crystal & symmetry & case & method & remark & result & observed \\
\hline
hexagonal rubidium cobalt trichloride (RbCoCl$_3$) & #194 & - & PBEsol & - & density of states within about 0.4 eV of the Fermi level 0.681 states/eV per atom; spin polarisation near the Fermi level -77.46 %; largest spin moment on one atom 2.456 μB & ordered moment = 3.19 μB (for Co, 1.5 K, neutron powder diffraction) \\
monoclinic Ti$_4$CuSi$_4$ & #12 & (010) slab, 3.6 Å thick film & PBEsol & - & work function 4.10 eV & - \\
trigonal Ta$_5$NbC$_6$ & #164 & neutral B$_{i}$, 48-atom supercell, referenced to the pure elements & PBEsol & - & formation energy 3.34 eV & - \\
1T-platinum(IV) sulfide & #164 & Sb$_{S}$, x_Sb = 2.78% & HSE06 & - & calculated widest gap near the Fermi level 0.545 eV; calculated gap between filled and empty levels 0.000 eV & undoped PtS2 (P-3m1): band gap = 0.7 eV (powder, quoted from Hulliger) \\
rhombohedral ordered Ge$_{0.0625}$Si$_{0.9375}$ & #146 & P$_{Si}$ (site 5 of 7), on 1 of 30 sublattice sites & GFN1-xTB (tight binding) & - & density of states within about 0.4 eV of the Fermi level 0.245 states/eV per atom & - \\
hexagonal Sc$_3$RuRh$_2$Ga$_3$ & #189 & (10$\bar{1}$0) slab, 18.9 Å thick film & r²SCAN & - & work function 3.88 eV & - \\
orthorhombic MgLa$_2$Zn$_3$Ga$_4$ & #21 & Ge$_{Ga}$ (site 2 of 3), on 1 of 12 sublattice sites & r²SCAN & - & density of states within about 0.4 eV of the Fermi level 0.304 states/eV per atom & - \\
tetragonal MnNi$_5$Se$_8$ & #119 & Cu$_{Ni}$ (6-fold site), on 1 of 10 sublattice sites & r²SCAN & doubtful & density of states within about 0.4 eV of the Fermi level 0.536 states/eV per atom; spin polarisation near the Fermi level -31.21 %; net spin moment of the cell 3.992 μB; largest spin moment on one atom 3.836 μB & - \\